Crystal & Symmetry & Case & Theory & Remark & Calculated band gap [eV] & expt. \\
\hline
orthorhombic In$_2$Al$_2$PBi$_3$ & #25 & applied [001]–[100] shear of +1.5% & PBE0 & - & 0.00 & - \\
zinc-blende CdS & F-43m & at 2 GPa & GW (G0W0@PBE) & - & 2.01 & CdS (zincblende, F-43m) at ambient pressure: band gap 2.4 eV (300 K, direct) \\
cubic PbTiO$_3$ & - & input space group Pmmm, No. 47 & HSEsol & - & 2.64 & - \\
trigonal LaYO$_3$ & #156 & uniaxially strained by -1.2% along [1$\bar{1}$00] & HSE06@PBE & - & 5.92 & - \\
Tl$_2$O & - & 2D form, in-plane ε$_{xx}$ = ε$_{yy}$ = -1.5% & PBEsol & - & 0.62 & - \\
Ga2OTeI2 & Pmm2 & on the lattice of Cr2OTeI2 & HSE06 & - & 0.00 & - \\
GaAlCO & P3m1 & +3.6% uniaxial strain along [0001] & revPBE & - & 0.00 & - \\
hexagonal Rb$_3$Sb & - & uniaxial [1$\bar{1}$00] strain of -4.5%, laterally clamped & PBEsol & doubtful: the gap is so narrow that the bands may be crossed or inverted & 0.08 & Rb3Sb (cubic): band gap 1.0 eV (p-type) \\
W5S6Se4 & Cm & -2.4% biaxial strain in the (001) plane & HSE06@PBE & - & 1.38 & - \\
Mg2TiSnO6 & R3 & -3.6% biaxial strain in the (10-10) plane & PBE & - & 3.20 & - \\
orthorhombic ordered SnW$_{0.5}$Mo$_{0.5}$S$_4$ & #25 & under biaxial strain of -4.5% in the (100) plane & r2SCAN+rVV10 & - & 0.00 & - \\
orthorhombic Cs$_2$Te$_3$ & #36 & - & HSE06@PBE & - & 1.09 & - \\
GeIn2Sb2Te7 & P3m1 & on the lattice of GeBi2Sb2Te7 & LDA & - & 0.00 & - \\
orthorhombic ordered Hf$_{0.75}$Zr$_{0.25}$O$_2$ & #25 & - & HSE06@PBE & - & 6.38 & - \\
AlN & P63/mmc & started as NiAs type & PBE & - & 4.84 & AlN (phase not stated): band gap 6.2 eV (extrapolated to 0 K, Varshni fit) \\
CaCdCl$_4$ & - & 2D form & PBE+D3(BJ) & - & 4.14 & - \\
monoclinic CaMgCl$_4$ & #12 & uniaxially strained by +1% along [010] & r2SCAN0 & - & 7.58 & - \\
triclinic SrFe$_2$P$_4$O$_{14}$ & #2 & magnetic ordering: ferromagnetic & PBE & - & 0.66 & - \\
rhombohedral TiRuO$_3$ & #148 & - & GW (G0W0@PBE) & - & 0.87 & - \\
Mg7ZnO8 & Cmmm & - & HSE03 & - & 5.53 & - \\
hexagonal GeSb$_4$Te$_7$ & #164 & under biaxial strain of -2.4% in the (0001) plane & HSE06@PBE & doubtful: the step to a band edge, which was taken from another method's bands, may not hold here & 0.41 & GeSb4Te7 (amorphous): optical gap 0.5 eV (film, optical transmission) \\
monoclinic Cd$_3$HgZn$_2$Se$_6$ & #8 & cell parameters taken from Cd$_3$HgZn$_2$S$_6$ & HSE06@PBE & - & 1.46 & - \\
layered perovskite KLaTiO$_4$ & - & under 2.5 GPa & PBEsol & - & 2.44 & KLaTiO4 (P4/nmm) at ambient pressure: band gap 4.09 eV (powder) \\
tetragonal ordered PbHf$_{0.5}$Zr$_{0.5}$O$_3$ & #107 & +2% equibiaxial strain in (110), other strain components zero & r²SCAN & - & 2.59 & - \\
Na2Cd3Te4 & P-43m & - & PBEsol & - & 0.90 & - \\
monoclinic SeS & #3 & under 3 GPa & PBE+D3(BJ) & - & 0.45 & - \\
rhombohedral AlB$_4$N$_4$P & #160 & under biaxial strain of -0.75% in the (0001) plane & PBE & - & 0.00 & - \\
rhombohedral In$_4$NAs$_3$ & #160 & under biaxial strain of +1.2% in the (10$\bar{1}$0) plane & LDA & - & 0.00 & - \\
Li2Fe2PAs & P4mm & -2.25% uniaxial strain along [001], other dimensions held & LDA & - & 0.00 & - \\
hexagonal TiSSe & #186 & cell parameters taken from MoSSe & r²SCAN & - & 0.00 & - \\
hexagonal ordered W$_{0.75}$Mo$_{0.25}$S$_2$ & #187 & under biaxial strain of +3% in the (0001) plane & PBE+D3(BJ) & - & 0.36 & W0.75Mo0.25S2 (alloy, P63/mmc): optical gap 1.9 eV (1 layer, reflectance contrast at room temperature) \\
trigonal ScLuO$_3$ & #164 & - & optB88-vdW & - & 3.54 & - \\